With DFT-PBEsol, we obtain for TaHfC₂ [P4/mmm] a B0 of 301 GPa. With PET-MAD-S 1.6 (machine-learned potential), we obtain for VWCN [R3m] a B0 of 274 GPa. Calculations on TaTiRu₂ [P4/mmm] with MACE-MPA-0 (machine-learned potential) yield a B0 of 225 GPa. As measured, unstrained MgH2O2 (brucite, P-3m1) has a bulk modulus of 39.6 GPa. With PBE+D3(BJ), we obtain for brucite MgH₂O₂ [P3̄m1] (+3.6% [112̄0]/[11̄00] shear strain) a B0 of 56 GPa. Calculations on tetragonal LiBO₂ with DFT-PBEsol yield a B0 of 165 GPa. With PET-OMAD-S (machine-learned potential), we obtain for Rb₄ClF₃ [Pm3̄m] a B0 of 24 GPa. With DFT-PBEsol, we obtain for ilmenite NaSbO₃ a B0 of 78 GPa. Calculations on IrCuAl [F4̄3m] with DFT-PBEsol yield a B0 of 173 GPa. When CaSe (Fm-3m) at ambient pressure is measured, the bulk modulus is 51 GPa (equation of state). With DFT-PBEsol, we obtain for rock-salt CaSe [Fm3̄m] (P = 3 GPa) a B0 of 63 GPa. With PET-OMat-S (machine-learned potential), we obtain for ordered Ga₀.₅Al₀.₅P₀.₅Sb₀.₅ [Pmm2] a B0 of 59 GPa. When GaP (F-43m) is measured, the bulk modulus is 88.7 GPa. Calculations on GaP with PET-OMAD-S (machine-learned potential) yield a B0 of 78 GPa. Experiment gives CaTe (Fm-3m) a bulk modulus of 42 GPa (powder). With DFT (LDA), we obtain for rock-salt CaTe a B0 of 44 GPa.